Simulation summary

GeNi2Pt2Si3 (Pm), [010] axis strained uniaxially by +1.5%; DFT (PBE); density of states within about 0.2 eV of the Fermi energy 0.239 states/eV per atom
Ge2MgO5W (P3m1); vdW-DF-cx (remark: doubtful); density of states within about 0.2 eV of the Fermi energy 0.385 states/eV per atom
AgIn2 (R3m); DFT (PBE); density of states within about 0.2 eV of the Fermi energy 0.392 states/eV per atom; mean carrier speed at the Fermi energy 9.616 10⁵ m/s
CrNbO4 (Cmmm); DFT (PBEsol); density of states within about 0.2 eV of the Fermi energy 0.173 states/eV per atom; spin polarization near the Fermi level 92.98 %; maximum local spin moment 2.914 μ_B
Ni3Pt (Pmmm); DFT-LDA; density of states within about 0.2 eV of the Fermi energy 1.680 states/eV per atom; mean carrier speed at the Fermi energy 2.185 10⁵ m/s; spin polarization near the Fermi level -72.14 %; maximum local spin moment 0.725 μ_B
STaTe3W, nanosheet; DFT (PBE); density of states within about 0.2 eV of the Fermi energy 0.389 states/eV per atom; mean 2D Young's modulus 87.76 N/m
N2TiW (R-3m); DFT (r2SCAN); density of states within about 0.2 eV of the Fermi energy 0.504 states/eV per atom; mean carrier speed at the Fermi energy 6.004 10⁵ m/s
Co3Ni2Pt3 (R3m); DFT (PBEsol); density of states within about 0.2 eV of the Fermi energy 1.249 states/eV per atom; spin polarization near the Fermi level -66.03 %; maximum local spin moment 1.937 μ_B
ClNiPZn (I-4m2), at p = 6 GPa; PW91; density of states within about 0.2 eV of the Fermi energy 0.534 states/eV per atom
La2CoTiO6 (Fm-3m); DFT (r2SCAN); density of states within about 0.2 eV of the Fermi energy 0.425 states/eV per atom; spin polarization near the Fermi level -99.10 %; maximum local spin moment 2.647 μ_B [experiment: La2CoTiO6 (P21/c): ordered moment = 2.88 μB (for Co, 1.5 K, neutron powder diffraction)]
Hf2Au3Al3 (Amm2); DFT (PBEsol); density of states within about 0.2 eV of the Fermi energy 0.462 states/eV per atom
CoCuSn2 (P-3m1), -0.8% biaxial strain in the (11-20) plane; DFT (PBE); density of states within about 0.2 eV of the Fermi energy 0.617 states/eV per atom; mean carrier speed at the Fermi energy 5.596 10⁵ m/s; elastic strain energy 0.951 meV/atom; mean in-plane stress (negative in compression) -1.085 GPa
PdPt5 (P-6m2); DFT (PBE); density of states within about 0.2 eV of the Fermi energy 1.926 states/eV per atom
L12 Pt3Ti (Pm-3m), biaxial ε∥ = +0.5%, (110) plane; DFT (PBE) (remark: doubtful: the k-mesh, or the interpolation on it, may be too coarse); density of states within about 0.2 eV of the Fermi energy 0.332 states/eV per atom
AgPb3 (Pm-3m), on the lattice of AgSb3; r2SCAN+D3(BJ) (remark: doubtful: the k-mesh, or the interpolation on it, may be too coarse); density of states within about 0.2 eV of the Fermi energy 0.451 states/eV per atom; mean carrier speed at the Fermi energy 7.753 10⁵ m/s
CSi3 (P3m1); TPSS; density of states within about 0.2 eV of the Fermi energy 0.209 states/eV per atom; mean carrier speed at the Fermi energy 5.210 10⁵ m/s
W (Im-3m), +1.5% biaxial strain in the (110) plane; DFT (r2SCAN); density of states within about 0.2 eV of the Fermi energy 0.391 states/eV per atom; mean carrier speed at the Fermi energy 8.300 10⁵ m/s
Ir2NiCoAl4 (Cmmm); DFT (PBEsol); density of states within about 0.2 eV of the Fermi energy 0.407 states/eV per atom
MoS4V, nanosheet, uniaxial ΔL/L0 = -0.8% along the in-plane direction orthogonal to a shortest lattice vector; DFT (PBEsol); density of states within about 0.2 eV of the Fermi energy 0.532 states/eV per atom; elastic strain energy 0.579 meV/atom; σ2D (uniaxial, tensile positive) -0.845 N/m
C15 Ir2Sr, biaxial ε∥ = +1%, (001) plane; DFT (PBE); density of states within about 0.2 eV of the Fermi energy 1.024 states/eV per atom
ordered K0.5Na1.5Ga3 (I4mm), (001) in-plane biaxial strain of +3%, no out-of-plane cell relaxation; DFT-LDA (remark: doubtful: the k-mesh, or the interpolation on it, may be too coarse); density of states within about 0.2 eV of the Fermi energy 0.080 states/eV per atom
WReTe4 (P-6m2); r2SCAN+rVV10; density of states within about 0.2 eV of the Fermi energy 0.474 states/eV per atom
Co2AlBi (P21), -1% uniaxial strain along [010]; DFT (PBE) (remark: doubtful); density of states within about 0.2 eV of the Fermi energy 0.585 states/eV per atom
CoFeTe2, nanosheet, biaxial strain ε∥ = +0.75%; LDA (VWN) (remark: doubtful); density of states within about 0.2 eV of the Fermi energy 0.608 states/eV per atom
Pt4GeSi (C2/m); DFT (PBEsol); density of states within about 0.2 eV of the Fermi energy 0.251 states/eV per atom
IMoP (P-6m2); rev-vdW-DF2; density of states within about 0.2 eV of the Fermi energy 0.835 states/eV per atom
Al2CoGeNi2 (P4mm); DFT (PBE); density of states within about 0.2 eV of the Fermi energy 0.485 states/eV per atom; spin polarization near the Fermi level -4.78 %; maximum local spin moment 0.619 μ_B
SY (Fm-3m), constrained to the LaS lattice; DFT (PBEsol); density of states within about 0.2 eV of the Fermi energy 0.554 states/eV per atom; mean carrier speed at the Fermi energy 7.437 10⁵ m/s; G_Hill 25.45 GPa; aggregate Young's modulus Y (VRH) 62.86 GPa; stiffness matrix element C11 96.42 GPa; stiffness matrix element C12 11.09 GPa [experiment: SY (Fm-3m): shear modulus = 48.9 GPa (from the elastic constants, on a single crystal); unstrained SY (Fm-3m): Young's modulus = 125.5 GPa (single crystal, isotropic average of ultrasonic single-crystal elastic constants), C11 = 250 GPa, C12 = 20 GPa]
As2BaPd2 (C2/m); RPBE; density of states within about 0.2 eV of the Fermi energy 0.482 states/eV per atom
FePd2Pt (Pmmm), on the lattice of FeCo2Pt; DFT (PBEsol); density of states within about 0.2 eV of the Fermi energy 1.009 states/eV per atom; mean carrier speed at the Fermi energy 3.291 10⁵ m/s; spin polarization near the Fermi level -6.20 %; maximum local spin moment 2.734 μ_B
CaP4Pd4Ti (C2/m); revTPSS; density of states within about 0.2 eV of the Fermi energy 0.448 states/eV per atom
LiCuBi2S6 (R3), +2.4% biaxial strain in the (0001) plane; revPBE; density of states within about 0.2 eV of the Fermi energy 0.665 states/eV per atom